Simulation summary

formula, symmetry, method, result, measured
Ru2Ag3As5, Cm, r2SCAN+rVV10, volume 17 Å³/atom, -
LiMnSb, P4/nmm, r2SCANh, calculated band gap 1.2 eV, -
SrPdF6, R-3, DFT (r2SCAN), formation energy -2.6 eV/atom, -
SrAgNbO4, P-6c2, DFT (r2SCAN), volume 16 Å³/atom, -
BiNb2O7, P21/c, r2SCAN+rVV10, magnetic moment 0.0 μB/atom, -
AlWO5, P21/c, r2SCAN+rVV10, formation energy -2.5 eV/atom, -
BiGeSe4, C2/c, r2SCAN+rVV10, magnetic moment 0.0 μB/atom, -
germanium, P43212, hybrid DFT (HSE06), calculated band gap 0.9 eV, -
Cr2GeO5, P-1, r2SCAN+U+rVV10, largest atomic moment 2.42 μB; magnetisation 0.00 T; lead of parallel spins over the best other order -29 meV per magnetic atom, -
spinel magnesium scandium selenide, -, r2SCAN+rVV10, shear modulus 23 GPa; Young's modulus 61 GPa, -
Fe2P-type zirconium oxide, -, hybrid DFT (HSE06), calculated least direct gap 3.22 eV; calculated band gap with spin-orbit coupling 3.22 eV, "ZrO2 (P21/c): band gap = 5.5 eV; ZrO2 (monoclinic, P21/c): smallest direct gap = 5.3 eV (electron energy loss spectroscopy)"
Fe8Ni12Al3B6, Fm-3m, DFT (r2SCAN), magnetic moment 0.7 μB/atom, -